Computed values

* Al$_3$Si$_5$As$_3$ (R3m): DFT (r2SCAN) volume 21.6 Å³/atom
* LuRe$_3$B$_2$ (P6/mmm): DFT (r2SCAN) net moment 0.00 μB/atom
* HoAl$_3$ (R-3m): DFT (r2SCAN) ratio of the second-greatest to the greatest of the three principal plasma energies 0.93, share of sunlight that a flat surface absorbs 38 %, transmittance of daylight through a film 10 nm thick 15 %, plasmonic quality −ε1/ε2 at 532 nm 0.12, reflectance at 532 nm 60 %, contrast of the reflectance between polarisations at 532 nm 4 points
* 6H-silicon carbide (P6$_3$mc): DFT (r2SCAN) theoretical band gap 2.39 eV; vs measured: band gap 3.0 eV (6H, UV-Vis-NIR transmission)
* CdIn4P4Se (R3m), temperature: 300, mass of: Se, mass: 31.0: Boltzmann equation in r2SCAN+rVV10, with Se's mass set to 31 share of the lattice thermal conductivity that is tunnelling between modes at 300 K by the Boltzmann equation in r2SCAN, with one element's mass changed 0.44 %, share of the heat-carrying phonons' scattering that is by four-phonon collisions at 300 K by the Boltzmann equation in r2SCAN, with one element's mass changed 26.9 %, free path beyond which half of the heat is carried at 300 K by the Boltzmann equation in r2SCAN, with one element's mass changed 155.6 nm, lattice thermal conductivity along a at 300 K by the Boltzmann equation in r2SCAN, with one element's mass changed 19.79 W/(m K), lattice thermal conductivity along b at 300 K by the Boltzmann equation in r2SCAN, with one element's mass changed 19.79 W/(m K), lattice thermal conductivity along c at 300 K by the Boltzmann equation in r2SCAN, with one element's mass changed 12.53 W/(m K)
* Sr5Cu2O8 (I4/mmm): r2SCAN+U volume 14.2 Å³/atom
* HfNb4Mo (P4/mmm): DFT (PBEsol) volume 17.7 Å³/atom
* Dy14MgZrSe6S18 (C2): DFT (r2SCAN) volume 26.4 Å³/atom